When Al4InPSb4 (I-4, no. 82) (1.5 GPa) is calculated with evGW0@r2SCAN, the calculated minimum direct band gap is 2.099 eV.

We ran DD-r2SCANH on ZnKRbSe (F-43m, no. 216) and found that its calculated minimum direct band gap is 2.874 eV.

When NbKO3 (Pm-3m, no. 221) is calculated with rMGGAC, the calculated minimum direct band gap is 2.793 eV.

We ran SCAN on dimorphite (As4S3) (under biaxial strain of -1% in the (001) plane) (remark: doubtful: the cell may not be fully relaxed) and found that its calculated minimum direct band gap is 2.288 eV.

We ran DFT (r2SCAN) on ZnHgCd2Se4 (Pm, no. 6) and found that its calculated minimum direct band gap is 0.637 eV.

When C10H10Cl2CdN6O2 (P-1, no. 2) is calculated with vdW-DF2, the calculated minimum direct band gap is 2.427 eV.

We ran DD-PBE0 on CaMgPH (R-3m) (+2% biaxial strain in the (0001) plane, other dimensions held) and found that its calculated minimum direct band gap is 3.201 eV.

We ran rVV10 on C52H32N6 (P-1, no. 2) (0.5 GPa) (remark: doubtful: the cell isn't fully relaxed) and found that its calculated minimum direct band gap is 1.332 eV.

When C3H6Te (P21/c, no. 14) is calculated with HSE06+D3(BJ), the calculated minimum direct band gap is 1.928 eV.

We ran HISS on Ge3STe2 (Cm, no. 8) and found that its calculated minimum direct band gap is 1.308 eV and its hole effective mass (harmonic mean over directions) is 0.337 mₑ.

We ran M06-SX on Bi2Ba5OTe (P4/mmm, no. 123) and found that its calculated minimum direct band gap is 0.913 eV.

We ran HSE06+D3(BJ) on SnCd2GeS6 (R3, no. 146) (lattice fixed to that of Zn2SnGeS6) and found that its calculated minimum direct band gap is 1.586 eV.

We ran hybrid DFT (HSE06) on β-TaNO (15 GPa) and found that its calculated minimum direct band gap is 3.323 eV. In experiments on TaNO (P21/c) at ambient pressure, the smallest direct gap is 2.67 eV (powder, optical).

When HfS3 (P21/m, no. 11) is calculated with SCAN0, the calculated minimum direct band gap is 2.898 eV. In the lab, HfS3 (monoclinic ZrSe3-type, P21/m) shows a smallest direct gap of 2.3 eV (nanostructure, UV-vis-NIR absorption).

We ran hybrid DFT (HSE06) on AlZnSbSe (R3m, no. 160) and found that its calculated minimum direct band gap is 0.970 eV and its hole effective mass (harmonic mean over directions) is 0.229 mₑ.

We ran hybrid DFT (HSE06) on Sc4Ga2N3P3 (P3m1, no. 156) and found that its calculated minimum direct band gap is 0.967 eV and its hole effective mass (harmonic mean over directions) is 0.355 mₑ.